First-principles data

Calculations on MgP2O6 (C2/c, monoclinic) (temperature: 300) with Boltzmann equation in PET-MAD, on a structure that the potential relaxed and DFT didn't yield a mean LTC at room temperature (phonon Boltzmann equation, machine-learned force field) of 7.47 W/m-K, a lattice contribution to the thermal conductivity at room temperature, minimized over direction (Boltzmann equation, ML interatomic potential) of 3.92 W/m-K, an average isotopically pure lattice thermal conductivity at room temperature (BTE, machine-learning potential) of 7.50 W/m-K, an average phonon linewidth-to-frequency ratio at room temperature from the Boltzmann transport equation with a machine-learned interatomic potential of 1.42 %, a coherence fraction κC/κL at room temperature (MLIP, BTE) of 5.10 % and a four-phonon scattering fraction for heat-carrying phonons at room temperature (BTE, MLIP) of 13.8 %.
Calculations on Cu2HgSiSe3S (Cm, monoclinic) (temperature: 300) with Boltzmann equation in PET-MAD, on a structure that the potential relaxed and DFT didn't yield a mean LTC at room temperature (phonon Boltzmann equation, machine-learned force field) of 1.15 W/m-K, a maximum directional lattice thermal conductivity κ_lat at room temperature (BTE with MLIP force constants) of 1.21 W/m-K, a lattice contribution to the thermal conductivity at room temperature, minimized over direction (Boltzmann equation, ML interatomic potential) of 1.03 W/m-K, a ratio of maximum to minimum directional lattice thermal conductivity at room temperature from the Boltzmann transport equation with a machine learning interatomic potential of 1.18, an average isotopically pure lattice thermal conductivity at room temperature (BTE, machine-learning potential) of 1.16 W/m-K and an average phonon linewidth-to-frequency ratio at room temperature from the Boltzmann transport equation with a machine-learned interatomic potential of 4.57 %.
Calculations on ordered Ga0.75Al0.25N (Pm, monoclinic) (temperature: 300) with Boltzmann equation in PET-MAD, on a structure that the potential relaxed and DFT didn't yield a mean LTC at room temperature (phonon Boltzmann equation, machine-learned force field) of 126.95 W/m-K, a maximum directional lattice thermal conductivity κ_lat at room temperature (BTE with MLIP force constants) of 150.02 W/m-K, a lattice contribution to the thermal conductivity at room temperature, minimized over direction (Boltzmann equation, ML interatomic potential) of 112.31 W/m-K, a ratio of maximum to minimum directional lattice thermal conductivity at room temperature from the Boltzmann transport equation with a machine learning interatomic potential of 1.34, an average isotopically pure lattice thermal conductivity at room temperature (BTE, machine-learning potential) of 137.12 W/m-K and an average phonon linewidth-to-frequency ratio at room temperature from the Boltzmann transport equation with a machine-learned interatomic potential of 0.30 %.
With Boltzmann equation in PET-OMat, on a structure that the potential relaxed and DFT didn't, we obtain for MgO (Fm-3m, cubic) (temperature: 300) a mean LTC at room temperature (phonon Boltzmann equation, machine-learned force field) of 44.57 W/m-K, a maximum directional lattice thermal conductivity κ_lat at room temperature (BTE with MLIP force constants) of 44.57 W/m-K, a lattice contribution to the thermal conductivity at room temperature, minimized over direction (Boltzmann equation, ML interatomic potential) of 44.57 W/m-K, a ratio of maximum to minimum directional lattice thermal conductivity at room temperature from the Boltzmann transport equation with a machine learning interatomic potential of 1.00, an average isotopically pure lattice thermal conductivity at room temperature (BTE, machine-learning potential) of 49.23 W/m-K and an average phonon linewidth-to-frequency ratio at room temperature from the Boltzmann transport equation with a machine-learned interatomic potential of 0.94 %. In experiments on it, the thermal conductivity is 36 W/(m K) (filler material).
Calculations on AlSiTe (R-3m, rhombohedral) (temperature: 300) with Boltzmann equation in PET-MAD, on a structure that the potential relaxed and DFT didn't yield a mean LTC at room temperature (phonon Boltzmann equation, machine-learned force field) of 25.49 W/m-K, a maximum directional lattice thermal conductivity κ_lat at room temperature (BTE with MLIP force constants) of 36.83 W/m-K, a lattice contribution to the thermal conductivity at room temperature, minimized over direction (Boltzmann equation, ML interatomic potential) of 2.82 W/m-K, a ratio of maximum to minimum directional lattice thermal conductivity at room temperature from the Boltzmann transport equation with a machine learning interatomic potential of 13.08, an average isotopically pure lattice thermal conductivity at room temperature (BTE, machine-learning potential) of 28.84 W/m-K and an average phonon linewidth-to-frequency ratio at room temperature from the Boltzmann transport equation with a machine-learned interatomic potential of 0.45 %.
With Boltzmann equation in PET-MAD, on a structure that the potential relaxed and DFT didn't, we obtain for Cu3TaSe4 (P-43m) (temperature: 300) a mean LTC at room temperature (phonon Boltzmann equation, machine-learned force field) of 5.84 W/m-K, a maximum directional lattice thermal conductivity κ_lat at room temperature (BTE with MLIP force constants) of 5.84 W/m-K, a lattice contribution to the thermal conductivity at room temperature, minimized over direction (Boltzmann equation, ML interatomic potential) of 5.84 W/m-K, a ratio of maximum to minimum directional lattice thermal conductivity at room temperature from the Boltzmann transport equation with a machine learning interatomic potential of 1.00, an average isotopically pure lattice thermal conductivity at room temperature (BTE, machine-learning potential) of 5.89 W/m-K and an average phonon linewidth-to-frequency ratio at room temperature from the Boltzmann transport equation with a machine-learned interatomic potential of 2.56 %.
Calculations on ordered Sc0.5Al0.5N (Pmc21, orthorhombic) (temperature: 300) with Boltzmann equation in PET-MAD, on a structure that the potential relaxed and DFT didn't yield a mean LTC at room temperature (phonon Boltzmann equation, machine-learned force field) of 48.64 W/m-K, a maximum directional lattice thermal conductivity κ_lat at room temperature (BTE with MLIP force constants) of 56.85 W/m-K, a lattice contribution to the thermal conductivity at room temperature, minimized over direction (Boltzmann equation, ML interatomic potential) of 37.09 W/m-K, a ratio of maximum to minimum directional lattice thermal conductivity at room temperature from the Boltzmann transport equation with a machine learning interatomic potential of 1.53, an average isotopically pure lattice thermal conductivity at room temperature (BTE, machine-learning potential) of 48.66 W/m-K and an average phonon linewidth-to-frequency ratio at room temperature from the Boltzmann transport equation with a machine-learned interatomic potential of 0.56 %.
With Boltzmann equation in PET-MAD, on a structure that the potential relaxed and DFT didn't, we obtain for ZnGa2Te4 (I-4, tetragonal) (temperature: 300) a mean LTC at room temperature (phonon Boltzmann equation, machine-learned force field) of 6.27 W/m-K, a maximum directional lattice thermal conductivity κ_lat at room temperature (BTE with MLIP force constants) of 6.99 W/m-K, a lattice contribution to the thermal conductivity at room temperature, minimized over direction (Boltzmann equation, ML interatomic potential) of 5.91 W/m-K, a ratio of maximum to minimum directional lattice thermal conductivity at room temperature from the Boltzmann transport equation with a machine learning interatomic potential of 1.18, an average isotopically pure lattice thermal conductivity at room temperature (BTE, machine-learning potential) of 6.46 W/m-K and an average phonon linewidth-to-frequency ratio at room temperature from the Boltzmann transport equation with a machine-learned interatomic potential of 0.79 %.
With Boltzmann equation in PET-MAD, on a structure that the potential relaxed and DFT didn't, we obtain for Ca4HfO6 (R-3c, rhombohedral) (temperature: 300) a mean LTC at room temperature (phonon Boltzmann equation, machine-learned force field) of 2.23 W/m-K, a maximum directional lattice thermal conductivity κ_lat at room temperature (BTE with MLIP force constants) of 3.15 W/m-K, a lattice contribution to the thermal conductivity at room temperature, minimized over direction (Boltzmann equation, ML interatomic potential) of 1.77 W/m-K, a ratio of maximum to minimum directional lattice thermal conductivity at room temperature from the Boltzmann transport equation with a machine learning interatomic potential of 1.78, an average isotopically pure lattice thermal conductivity at room temperature (BTE, machine-learning potential) of 2.23 W/m-K and an average phonon linewidth-to-frequency ratio at room temperature from the Boltzmann transport equation with a machine-learned interatomic potential of 5.57 %.
Calculations on CuCo2(PO4)2 (P21/c, monoclinic) (temperature: 300) with Boltzmann equation in PET-OMat, on a structure that the potential relaxed and DFT didn't (remark: without scattering by spins) yield a mean LTC at room temperature (phonon Boltzmann equation, machine-learned force field) of 2.03 W/m-K, a maximum directional lattice thermal conductivity κ_lat at room temperature (BTE with MLIP force constants) of 2.76 W/m-K, a lattice contribution to the thermal conductivity at room temperature, minimized over direction (Boltzmann equation, ML interatomic potential) of 1.55 W/m-K, a ratio of maximum to minimum directional lattice thermal conductivity at room temperature from the Boltzmann transport equation with a machine learning interatomic potential of 1.78, an average isotopically pure lattice thermal conductivity at room temperature (BTE, machine-learning potential) of 2.04 W/m-K and an a-axis lattice thermal conductivity at room temperature (BTE, machine-learned potential) of 1.95 W/m-K.
Calculations on ordered Mg0.25Zn0.75O (P3m1, trigonal) (temperature: 300) with Boltzmann equation in PET-MAD, on a structure that the potential relaxed and DFT didn't yield a mean LTC at room temperature (phonon Boltzmann equation, machine-learned force field) of 36.86 W/m-K, a maximum directional lattice thermal conductivity κ_lat at room temperature (BTE with MLIP force constants) of 41.20 W/m-K, a lattice contribution to the thermal conductivity at room temperature, minimized over direction (Boltzmann equation, ML interatomic potential) of 28.16 W/m-K, a ratio of maximum to minimum directional lattice thermal conductivity at room temperature from the Boltzmann transport equation with a machine learning interatomic potential of 1.46, an average isotopically pure lattice thermal conductivity at room temperature (BTE, machine-learning potential) of 40.31 W/m-K and an average phonon linewidth-to-frequency ratio at room temperature from the Boltzmann transport equation with a machine-learned interatomic potential of 0.76 %.
Calculations on Mg2CdSe3 (Cc, monoclinic) (temperature: 300) with Boltzmann equation in PET-MAD, on a structure that the potential relaxed and DFT didn't yield a mean LTC at room temperature (phonon Boltzmann equation, machine-learned force field) of 5.92 W/m-K, a maximum directional lattice thermal conductivity κ_lat at room temperature (BTE with MLIP force constants) of 6.60 W/m-K, a lattice contribution to the thermal conductivity at room temperature, minimized over direction (Boltzmann equation, ML interatomic potential) of 4.97 W/m-K, a ratio of maximum to minimum directional lattice thermal conductivity at room temperature from the Boltzmann transport equation with a machine learning interatomic potential of 1.33, an average isotopically pure lattice thermal conductivity at room temperature (BTE, machine-learning potential) of 6.16 W/m-K and an average phonon linewidth-to-frequency ratio at room temperature from the Boltzmann transport equation with a machine-learned interatomic potential of 0.90 %.
Calculations on Sn5Te6 (R-3m, rhombohedral) (temperature: 300) with Boltzmann equation in PET-MAD, on a structure that the potential relaxed and DFT didn't (remark: without scattering by electrons; metallic, and in good metals electrons carry most of the heat; the lattice part leaves out scattering by electrons, so may be too high) yield a mean LTC at room temperature (phonon Boltzmann equation, machine-learned force field) of 1.50 W/m-K and an average isotopically pure lattice thermal conductivity at room temperature (BTE, machine-learning potential) of 1.52 W/m-K.
Calculations on Mg3MoN4 (Pmn21, orthorhombic) (temperature: 300, grain: 20) with Boltzmann equation in PET-MAD, on a structure that the potential relaxed and DFT didn't yield a mean LTC at room temperature (phonon Boltzmann equation, machine-learned force field) of 36.65 W/m-K, a maximum directional lattice thermal conductivity κ_lat at room temperature (BTE with MLIP force constants) of 40.19 W/m-K, a lattice contribution to the thermal conductivity at room temperature, minimized over direction (Boltzmann equation, ML interatomic potential) of 30.51 W/m-K, a ratio of maximum to minimum directional lattice thermal conductivity at room temperature from the Boltzmann transport equation with a machine learning interatomic potential of 1.32, an average isotopically pure lattice thermal conductivity at room temperature (BTE, machine-learning potential) of 39.42 W/m-K and an average phonon linewidth-to-frequency ratio at room temperature from the Boltzmann transport equation with a machine-learned interatomic potential of 0.70 %.
Calculations on CuAlSiSe4 (I-4, tetragonal) (temperature: 300) with Boltzmann equation in PET-MAD, on a structure that the potential relaxed and DFT didn't yield a mean LTC at room temperature (phonon Boltzmann equation, machine-learned force field) of 5.58 W/m-K, a maximum directional lattice thermal conductivity κ_lat at room temperature (BTE with MLIP force constants) of 6.33 W/m-K, a lattice contribution to the thermal conductivity at room temperature, minimized over direction (Boltzmann equation, ML interatomic potential) of 5.21 W/m-K, a ratio of maximum to minimum directional lattice thermal conductivity at room temperature from the Boltzmann transport equation with a machine learning interatomic potential of 1.22, an average isotopically pure lattice thermal conductivity at room temperature (BTE, machine-learning potential) of 5.67 W/m-K and an average phonon linewidth-to-frequency ratio at room temperature from the Boltzmann transport equation with a machine-learned interatomic potential of 1.55 %.
With Boltzmann equation in PET-MAD, on a structure that the potential relaxed and DFT didn't, we obtain for ZnSnAs2 (I-42d) (temperature: 300) a mean LTC at room temperature (phonon Boltzmann equation, machine-learned force field) of 18.13 W/m-K, a maximum directional lattice thermal conductivity κ_lat at room temperature (BTE with MLIP force constants) of 18.34 W/m-K, a lattice contribution to the thermal conductivity at room temperature, minimized over direction (Boltzmann equation, ML interatomic potential) of 17.72 W/m-K, a ratio of maximum to minimum directional lattice thermal conductivity at room temperature from the Boltzmann transport equation with a machine learning interatomic potential of 1.03, an average isotopically pure lattice thermal conductivity at room temperature (BTE, machine-learning potential) of 18.67 W/m-K and an average phonon linewidth-to-frequency ratio at room temperature from the Boltzmann transport equation with a machine-learned interatomic potential of 0.89 %. When ZnSnAs2 (I-42d) is measured, the thermal conductivity is 15 W/(m K) (chalcopyrite, 300 K).
Calculations on CsAgNpS3 (Cmcm, orthorhombic) (temperature: 300) with Boltzmann equation in PET-OMat, on a structure that the potential relaxed and DFT didn't (remark: without scattering by spins) yield a mean LTC at room temperature (phonon Boltzmann equation, machine-learned force field) of 1.60 W/m-K, a maximum directional lattice thermal conductivity κ_lat at room temperature (BTE with MLIP force constants) of 2.57 W/m-K, a lattice contribution to the thermal conductivity at room temperature, minimized over direction (Boltzmann equation, ML interatomic potential) of 0.47 W/m-K, a ratio of maximum to minimum directional lattice thermal conductivity at room temperature from the Boltzmann transport equation with a machine learning interatomic potential of 5.49, an average isotopically pure lattice thermal conductivity at room temperature (BTE, machine-learning potential) of 1.61 W/m-K and an a-axis lattice thermal conductivity at room temperature (BTE, machine-learned potential) of 2.57 W/m-K.
Calculations on Ca4Nb2O9 (P-3c1) (temperature: 300) with Boltzmann equation in PET-MAD, on a structure that the potential relaxed and DFT didn't yield a mean LTC at room temperature (phonon Boltzmann equation, machine-learned force field) of 4.39 W/m-K, an average isotopically pure lattice thermal conductivity at room temperature (BTE, machine-learning potential) of 4.47 W/m-K, an average phonon linewidth-to-frequency ratio at room temperature from the Boltzmann transport equation with a machine-learned interatomic potential of 2.38 %, a coherence fraction κC/κL at room temperature (MLIP, BTE) of 12.30 %, a four-phonon scattering fraction for heat-carrying phonons at room temperature (BTE, MLIP) of 4.1 % and a MFP below which phonons contribute 50% of κ_lat at room temperature (ML potential, BTE) of 27.5 nm.
With Boltzmann equation in PET-MAD, on a structure that the potential relaxed and DFT didn't, we obtain for B20 RuGe (temperature: 300, grain: 50) a mean LTC at room temperature (phonon Boltzmann equation, machine-learned force field) of 6.53 W/m-K, a maximum directional lattice thermal conductivity κ_lat at room temperature (BTE with MLIP force constants) of 6.53 W/m-K, a lattice contribution to the thermal conductivity at room temperature, minimized over direction (Boltzmann equation, ML interatomic potential) of 6.53 W/m-K, a ratio of maximum to minimum directional lattice thermal conductivity at room temperature from the Boltzmann transport equation with a machine learning interatomic potential of 1.00, an average isotopically pure lattice thermal conductivity at room temperature (BTE, machine-learning potential) of 6.71 W/m-K and an average phonon linewidth-to-frequency ratio at room temperature from the Boltzmann transport equation with a machine-learned interatomic potential of 1.08 %.
Calculations on In2AlP3 (Cc, monoclinic) (temperature: 300) with Boltzmann equation in PET-MAD, on a structure that the potential relaxed and DFT didn't yield a mean LTC at room temperature (phonon Boltzmann equation, machine-learned force field) of 22.02 W/m-K, a maximum directional lattice thermal conductivity κ_lat at room temperature (BTE with MLIP force constants) of 24.12 W/m-K, a lattice contribution to the thermal conductivity at room temperature, minimized over direction (Boltzmann equation, ML interatomic potential) of 19.05 W/m-K, a ratio of maximum to minimum directional lattice thermal conductivity at room temperature from the Boltzmann transport equation with a machine learning interatomic potential of 1.27, an average isotopically pure lattice thermal conductivity at room temperature (BTE, machine-learning potential) of 22.07 W/m-K and an average phonon linewidth-to-frequency ratio at room temperature from the Boltzmann transport equation with a machine-learned interatomic potential of 0.63 %.
With Boltzmann equation in PET-MAD, on a structure that the potential relaxed and DFT didn't, we obtain for Al2CO (Pna21, orthorhombic) (temperature: 300) a mean LTC at room temperature (phonon Boltzmann equation, machine-learned force field) of 25.44 W/m-K, a maximum directional lattice thermal conductivity κ_lat at room temperature (BTE with MLIP force constants) of 27.44 W/m-K, a lattice contribution to the thermal conductivity at room temperature, minimized over direction (Boltzmann equation, ML interatomic potential) of 21.69 W/m-K, a ratio of maximum to minimum directional lattice thermal conductivity at room temperature from the Boltzmann transport equation with a machine learning interatomic potential of 1.27, an average isotopically pure lattice thermal conductivity at room temperature (BTE, machine-learning potential) of 25.49 W/m-K and an average phonon linewidth-to-frequency ratio at room temperature from the Boltzmann transport equation with a machine-learned interatomic potential of 0.80 %.
Calculations on MgSiN2 (Pna21, orthorhombic) (temperature: 300) with Boltzmann equation in PET-MAD, on a structure that the potential relaxed and DFT didn't yield a mean LTC at room temperature (phonon Boltzmann equation, machine-learned force field) of 48.49 W/m-K, a maximum directional lattice thermal conductivity κ_lat at room temperature (BTE with MLIP force constants) of 49.75 W/m-K, a lattice contribution to the thermal conductivity at room temperature, minimized over direction (Boltzmann equation, ML interatomic potential) of 46.27 W/m-K, a ratio of maximum to minimum directional lattice thermal conductivity at room temperature from the Boltzmann transport equation with a machine learning interatomic potential of 1.08, an average isotopically pure lattice thermal conductivity at room temperature (BTE, machine-learning potential) of 50.53 W/m-K and an average phonon linewidth-to-frequency ratio at room temperature from the Boltzmann transport equation with a machine-learned interatomic potential of 0.50 %.
With Boltzmann equation in PET-MAD, on a structure that the potential relaxed and DFT didn't, we obtain for Al2SiO5 (Pnnm, orthorhombic) (temperature: 300) a mean LTC at room temperature (phonon Boltzmann equation, machine-learned force field) of 10.54 W/m-K, a maximum directional lattice thermal conductivity κ_lat at room temperature (BTE with MLIP force constants) of 13.07 W/m-K, a lattice contribution to the thermal conductivity at room temperature, minimized over direction (Boltzmann equation, ML interatomic potential) of 7.42 W/m-K, a ratio of maximum to minimum directional lattice thermal conductivity at room temperature from the Boltzmann transport equation with a machine learning interatomic potential of 1.76, an average isotopically pure lattice thermal conductivity at room temperature (BTE, machine-learning potential) of 10.56 W/m-K and an average phonon linewidth-to-frequency ratio at room temperature from the Boltzmann transport equation with a machine-learned interatomic potential of 1.78 %. In experiments on Al2SiO5 (Pnnm), the thermal conductivity is 11 W/(m K) (andalusite, single crystal, 273 K, crystal orientation unknown).
With Boltzmann equation in PET-MAD, on a structure that the potential relaxed and DFT didn't, we obtain for AgInTe2 (I-42d, tetragonal) (temperature: 300) a mean LTC at room temperature (phonon Boltzmann equation, machine-learned force field) of 1.74 W/m-K, a maximum directional lattice thermal conductivity κ_lat at room temperature (BTE with MLIP force constants) of 1.78 W/m-K, a lattice contribution to the thermal conductivity at room temperature, minimized over direction (Boltzmann equation, ML interatomic potential) of 1.72 W/m-K, a ratio of maximum to minimum directional lattice thermal conductivity at room temperature from the Boltzmann transport equation with a machine learning interatomic potential of 1.03, an average isotopically pure lattice thermal conductivity at room temperature (BTE, machine-learning potential) of 1.74 W/m-K and an average phonon linewidth-to-frequency ratio at room temperature from the Boltzmann transport equation with a machine-learned interatomic potential of 5.70 %. In experiments on it, the thermal conductivity is 1.57 W/(m K) (polycrystal, 295 K, less the electrons' part, laser flash).